Task: estimate the r²SCAN result for rutile vanadium(IV) oxide.
Answer: volume 9.8 Å^3/atom
In the lab, it shows a volume of 9.77 Å³/atom (diffraction).

Q: What does r²SCAN give for LaPtGa2 (Cmmm) (-3% biaxial strain in the (010) plane)?
A: The volume is 20.4 Å^3/atom.

Q: What does r²SCAN give for ordered Mg$_{0.5}$Zn$_{0.5}$Pd (No. 123) (P4/mmm-type order, 33% pairs of dissimilar atoms)?
A: The calculated band gap E$_g$ is 0.00 eV.

Task: estimate the PBEsol0 result for Li$_3$UO$_4$ (No. 13).
Answer: calculated band gap E$_g$ 3.94 eV

Task: estimate the GGA-PBEsol result for LiLuS$_2$ (No. 166).
Answer: lowest ω$_{opt}$(Γ) (< 0 if imaginary) 155.5 cm⁻¹, relative permittivity ε$_r$ (electronic contribution, averaged over directions) 6.318, direction-averaged n(0) 2.514 and signed birefringence (n$_ε$ − n$_ω$) -0.270

Task: estimate the LDA result for CsNiIrCl6 (P312) (remark: doubtful: it includes the strain energy of another functional's geometry).
Answer: ΔE$_f$ -1.06 eV/atom

Q: What does MACE-MPA-0+D3(BJ) (machine-learned potential) give for CBrAs (No. 160)?
A: The lowest ω$_{opt}$(Γ) (< 0 if imaginary) is 33.40 cm⁻¹.

Q: What does r²SCAN give for Cr$_2$PdTe$_6$ (No. 162) (at 2 gigapascals)?
A: The density of electronic states g(E) within roughly 0.2 eV on either side of the Fermi level is 0.358 states/eV per atom, the spin polarization around the Fermi energy is 27.19 % and the max. atomic spin moment m$_s$ is 2.721 μ_B.

Q: What does MACE-MPA-0 (machine-learned potential) give for ordered InSn$_{0.5}$Ge$_{0.5}$Te$_2$ (No. 1)?
A: The volume is 30.5 Å^3/atom.

Q: What does r²SCAN give for Au$_3$Ge (No. 59)?
A: The ΔE$_f$ is 0.12 eV/atom.

Q: What does r²SCAN give for NbWMn4 intermetallic (P-3m1)?
A: The a-axis lattice constant is 4.728 Å, the c lattice constant is 7.758 Å, the crystal density is 10.98 g/cm^3 and the average nearest-neighbor distance is 2.457 Å.

Q: What does r²SCAN+rVV10 give for InGeTe$_3$ (No. 162) (+1% biaxial (0001) strain at constant perpendicular cell length)?
A: The elastic strain energy is 1.851 meV atom⁻¹ and the mean in-plane stress σ$_∥$ (positive = tensile) is 0.994 GPa.

Q: What does r²SCAN give for CuFeBi (P4/nmm)?
A: The volume is 17.6 Å^3/atom.

Task: estimate the r²SCAN result for Li$_3$CrO$_3$H$_3$ (No. 146) (lattice fixed to that of Li$_3$MoO$_3$H$_3$) (remark: doubtful).
Answer: electron effective mass m* 5.56 m0

Q: What does HSE give for Pd2CoNiSb8 (P-1) (+1.5% biaxial strain in the (001) plane)?
A: The density of electronic states g(E) within roughly 0.4 eV on either side of the Fermi level is 0.344 states/eV per atom, the elastic strain energy is 5.852 meV atom⁻¹ and the mean in-plane stress σ$_∥$ (positive = tensile) is 2.555 GPa.

Task: estimate the r²SCAN result for Tl3WO3F3 (R3) (at 8 GPa).
Answer: electron effective mass m* 0.73 m0

Q: What does HSE give for ScBi$_2$SeS$_3$Cl (No. 8)?
A: The a-axis lattice constant is 12.69 Å, the unit-cell parameter b is 3.834 Å, the c lattice constant is 9.638 Å, the crystal density is 5.506 g/cm^3, the average nearest-neighbor distance is 2.688 Å and the conventional-cell β is 120.0 deg.

Task: estimate the PET-OMat-S (machine-learned potential) result for V$_2$FeIr$_3$ (No. 65).
Answer: bulk modulus 224 GPa

Q: What does LDA give for Na$_2$ScBiSe$_2$S$_2$ (No. 10)?
A: The directionally averaged hole effective mass (harmonic mean) is 0.407 m0.

Task: estimate the PET-OMat-S (machine-learned potential) result for Cu3GaTe4 (I-42m).
Answer: elastic tensor component C$_{44}$ 11.99 GPa, ν$_H$ 0.421, polycrystalline P-wave velocity 3.229 km s⁻¹, S-wave velocity of the polycrystalline material 1.196 km s⁻¹ and elastic-constant Debye temperature T$_D$ 135.2 K

Q: What does SevenNet-0 (machine-learned potential) give for LaCdPTe (No. 166)?
A: The volume is 34.2 Å^3/atom.

Task: estimate the PET-OMat-S (machine-learned potential) result for La$_3$FeSn (No. 99) (remark: without LO-TO splitting).
Answer: highest phonon wavenumber at q = 0 (without LO–TO splitting) 169 cm⁻¹

Task: estimate the SevenNet-l3i5 (machine-learned potential) result for ZrNb$_2$Si$_3$Ge$_3$ (No. 5).
Answer: lowest ω$_{opt}$(Γ) (< 0 if imaginary) 115.4 cm⁻¹

Task: estimate the PET-OMat-S (machine-learned potential) result for ZrNi$_3$Ge$_2$ (No. 194).
Answer: ΔE$_f$ -0.53 eV/atom

Task: estimate the optPBE-vdW result for MnCoC$_2$ (No. 6).
Answer: volume 8.3 Å^3/atom

Task: estimate the HSE06+D3 result for sulfurous anhydride (No. 135).
Answer: calculated band gap E$_g$ 6.07 eV

Task: estimate the GW (G0W0@HSE06) result for Mo$_3$S$_4$Se$_2$ (No. 8) (at 4 gigapascals).
Answer: calculated direct band gap 1.574 eV

Q: What does LDA give for VFeCoGa (No. 216)?
A: The calculated band gap E$_g$ is 0.00 eV.

Q: What does MACE-MPA-0 (machine-learned potential) give for CrMoPt6 (P-6m2)?
A: The volume is 15.1 Å^3/atom.

Q: What does PET-OMat-S (machine-learned potential) give for Fe12NiPd3 (Pm-3m)?
A: The shear modulus (VRH average) is 48.20 GPa, the Hill-averaged Young's modulus is 131.9 GPa, the elastic tensor component C$_{11}$ is 189.8 GPa, the elastic tensor component C$_{12}$ is 155.3 GPa, the elastic tensor component C$_{44}$ is 92.99 GPa and the ν$_H$ is 0.368.

Q: What does TM give for ordered HgSe$_{0.5}$Te$_{0.5}$ (No. 121)?
A: The calculated band gap E$_g$ is 0.00 eV.

Task: estimate the r²SCAN result for Pb3Sn3S4Se2 (P3m1) (-2% uniaxial strain along [11-20]) (remark: doubtful: the cells may differ in a second way, such as a distortion that only some of them made, so their differences needn't come from the stated change).
Answer: a-axis lattice constant 4.264 Å, c lattice constant 20.84 Å, crystal density 6.546 g/cm^3, average nearest-neighbor distance 2.829 Å, minimum distance from Pb to its nearest neighbors 2.856 Å and maximum distance from Pb to its first-shell neighbors 3.134 Å